Computed values

| crystal | symmetry | system | method | remark | mean atomic volume [A^3/atom] | expt. |
|---|---|---|---|---|---|---|
| CaTi2O4-type magnesium aluminium oxide | - | - | GAM | - | 8.8 | MgAl2O4 (Fd-3m): volume 9.87 Å³/atom (diffraction) |
| CaZn2SSe2 | I-4m2 | - | PBEsol+D3 | - | 24.5 | - |
| SnGe₃C₂ | Cm | at a pressure of 4 GPa | SevenNet-0 (machine-learned potential) | doubtful: it relaxed to a cell whose proportions differ from the given one's by over 8% | 16.3 | - |
| ZnMgSe₂ | I4̄2d | - | HSE06 | - | 24.8 | - |